DFT results

Compound & Space group & Case & Method & Result & measured \\
\hline
Ba paired with O in Ga18In18N36 of 5 nm thickness & - & - & VASP (HSE06 on PBE+U geometries) & level above the valence edge 0.6823 eV; barrier to electron capture 0.126 eV & - \\
SrBiAsO6 & P312, #149 & - & DFT-r2SCAN & density 6.06 g/cm³; energy above competing phases 115 meV/atom; cohesive energy 4.35 eV/atom & - \\
(211)-oriented B2 ZrPd surface & Pm-3m, #221 & - & r²SCAN+rVV10 & surface energy 1.8 J/m2 & - \\
double perovskite Sr2InTaO6 & - & V(O)^0 center & DFT-r2SCAN & change of the net moment by a vacancy 0.00 μB & - \\
(10-12)-oriented BaAgAs surface & P-6m2, #187 & - & DFT-r2SCAN & surface energy 0.8 J/m2 & - \\
MoS2: monolayer MoS2 with 1 Mo, 1 N and 2 O added, and 2 S removed, structure 503f42 & - & - & DFT-r2SCAN & energy from the start -0.97 eV & - \\
PrMg12 & I4/mmm, #139 & - & DFT-r2SCAN & volume 24 Å³/atom & volume 24.59 Å³/atom (diffraction) \\
(0001)-oriented CsPd3Pb2 surface & P-3m1, #164 & - & r²SCAN+rVV10 & work function 1.5 eV & - \\
sodium zinc arsenate & P63, #173 & - & r²SCAN+U, scaled to measurement & energy of Mn²⁺'s emission from r2SCAN+U 2.15 eV & - \\
B in Si(001) at +3% strain under As at Δμ = −0.035 eV & - & - & DFT-r2SCAN & surface energy 0.563 J/m²; clearing potential -0.896 eV; mean surface stress 2.00 N/m; distance to a phase boundary 0.80 eV; segregation energy 0.119 eV & - \\
La2ThSi2 & P4/mbm, #127 & - & r²SCAN+rVV10 & calculated band gap 0.0 eV & - \\
KYNi4As4 & P4/mmm, #123 & - & DFT-r2SCAN & magnetic moment 0.0 μB/atom & - \\
(10-14)-oriented KLaTe2 surface & R-3m, #166 & - & r²SCAN+rVV10 & ionisation energy by the slab's functional 4.93 eV; electron affinity by the slab's functional 3.01 eV & - \\
4H-SiC, doped with 10^18.05 cm⁻³ B, grown at 1800 °C with anion share 1 & - & - & our DFT code (r²SCAN) & log10 of the holes per cm³ 17.45; acceptor level 0.165 eV; log10 of the compensating charge per cm³ 12.51; supersaturation -0.793 eV & - \\
NbIrSn & P-62m & - & DFT-r2SCAN & density 12.19 g/cm³; energy above competing phases 391 meV/atom; cohesive energy 5.87 eV/atom; states at Fermi level 0.18 per eV per atom & - \\
Sn in Al36Ga10In2N48 & - & - & our DFT code (r²SCAN, Freysoldt) & (+/−) depth 0.130 eV; correlation energy U -0.167 eV; optical ionisation energy 1.31 eV & - \\